h-BN, +1% (0001) biaxial strain | rev-vdW-DF2 (remark: without LO-TO splitting) | highest phonon wavenumber at q = 0 (without LO–TO splitting): 1292 cm^-1; vs lab value: unstrained BN (hexagonal, AA' stacking, P63/mmc): highest zone-centre phonon = 1367 cm⁻¹ (infrared spectroscopy)